First-principles data

According to r2SCAN+rVV10, PtInF6 (C2/m) has a lowest q = 0 optical phonon frequency ν_opt (minus sign if imaginary) of 63.91 cm-1.
At the r2SCAN meta-GGA level, K (Im-3m) (+2% biaxial strain in the (001) plane, other dimensions held) shows an electronic density of states near the Fermi level (within about 0.2 eV) of 0.721 states/eV per atom, an average Fermi velocity of 8.849 10⁵ m/s, a polarization-averaged intraband plasma energy of 4.175 eV, an intraband plasma energy for polarisation parallel to the basal plane of 4.178 eV, a Drude plasma energy ħω_p along the c axis of 4.169 eV and a product of resistivity and electron mean free path, averaged over directions of 23.55 10⁻¹⁶ Ω m². In experiments on unstrained K (Im-3m), the plasma energy is 3.9 eV.
At the HSE06 hybrid DFT level, PbNb2O6 (C2/m) shows a calculated smallest direct gap of 4.164 eV.
At the PET-MAD-S 1.6 (machine-learned potential) level, Si2Se3O (C2) shows a θ_D from elastic constants of 287.6 K.
According to r2SCAN meta-GGA, MoTi3C2Si2 (Pmm2) has a crystallographic density D_x of 4.912 g/cm^3, a mean nearest-neighbour (NN) spacing of 2.256 Å, a cell parameter a of 2.982 Å, a cell parameter along the b axis of 5.607 Å, a unit-cell edge length c of 6.465 Å and a mean bond length between the Mo site and its 2 nearest neighbours of 2.164 Å.
At the r2SCAN+SOC level, LaPd4Cu (Cmmm) shows a heat of formation of -0.61 eV/atom.
According to BEEF-vdW, Al4NP2As (P-4m2) has a lowest q = 0 optical phonon frequency ν_opt (minus sign if imaginary) of 91.67 cm-1.
According to GGA-PBEsol, SrLaNi2N2 (P-4m2) (remark: without LO-TO splitting) has a highest phonon wavenumber at q = 0 (without LO–TO splitting) of 726 cm-1.
According to r2SCAN+rVV10, Y2IrSi (Amm2) has a calculated band-gap energy of 0.00 eV.
At the r2SCAN meta-GGA level, PbSO (P21212) shows a crystallographic density D_x of 6.584 g/cm^3, a mean nearest-neighbour (NN) spacing of 2.111 Å, a cell parameter a of 4.837 Å, a cell parameter along the b axis of 5.994 Å, a unit-cell edge length c of 8.881 Å and an average distance from O to its 3 nearest neighbors of 2.227 Å.
At the HSE06 hybrid DFT level, LiSrSb (P4/nmm) (remark: without LO-TO splitting) shows a highest phonon wavenumber at q = 0 (without LO–TO splitting) of 359 cm-1.
At the r2SCAN50 level, Ruddlesden-Popper K3Zn2F7 (+0.8% equibiaxial strain in (100)) shows a calculated smallest direct gap of 12.03 eV.
According to GFN1-xTB (tight binding), 3R-NbS2 (R3m) (remark: doubtful: it relaxed to a cell whose proportions differ from the given one's by over 8%; without LO-TO splitting) has a highest phonon wavenumber at q = 0 (without LO–TO splitting) of 341 cm-1. When NbS2 (R3m) is measured, the highest zone-centre phonon is 450 cm⁻¹ (3-layer polytype, Raman spectroscopy).
According to SOGGA, Ruddlesden-Popper Ba2ZrO4 (I4/mmm) (at 9 GPa) has a static ε_r of 33.0.
According to HSE06 hybrid DFT, AlY2Sc (P4/mmm) has an electronic density of states near the Fermi level (within about 0.2 eV) of 0.891 states/eV per atom and an average Fermi velocity of 2.712 10⁵ m/s.
At the GGA-PBEsol level, Rb3LaF6 (C2/m) shows a conduction-band effective mass of 0.55 m_0.
At the GGA-PBEsol level, Ca3Mg (P63/mmc) shows a volume per atom of 35.0 Å³/atom.
At the TM level, PtB (P-3m1) shows a heat of formation of -0.16 eV/atom.
At the GGA-PBEsol level, RbRhS2 (P-3m1) shows a θ_D from elastic constants of 327.4 K.
According to r2SCAN meta-GGA, SrCoGa (P4/nmm) has an electronic density of states near the Fermi level (within about 0.2 eV) of 0.367 states/eV per atom, a polarization-averaged intraband plasma energy of 1.617 eV, an intraband plasma energy for polarisation parallel to the basal plane of 1.269 eV, a Drude plasma energy ħω_p along the c axis of 2.149 eV, a product of resistivity and electron mean free path, averaged over directions of 57.69 10⁻¹⁶ Ω m² and a product of resistivity and electron mean free path in the ab plane of 85.91 10⁻¹⁶ Ω m².
At the r2SCAN meta-GGA level, PtCoNi2Si2 (P4mm) shows a heat of formation of -0.47 eV/atom.
At the GGA-PBEsol level, Sn2Te (P63/mmc) (on the lattice of Pt2Te) shows an electronic density of states near the Fermi level (within about 0.2 eV) of 0.482 states/eV per atom, a polarization-averaged intraband plasma energy of 9.526 eV, an intraband plasma energy for polarisation parallel to the basal plane of 8.871 eV, a Drude plasma energy ħω_p along the c axis of 10.72 eV, a product of resistivity and electron mean free path, averaged over directions of 7.081 10⁻¹⁶ Ω m² and a product of resistivity and electron mean free path in the ab plane of 7.852 10⁻¹⁶ Ω m².
According to DFT-LDA, K2Ca2BiAs (P4mm) has a conduction-band effective mass of 0.21 m_0.
According to r2SCAN meta-GGA, Y2O2Se (P-3m1) has a volume per atom of 17.3 Å³/atom.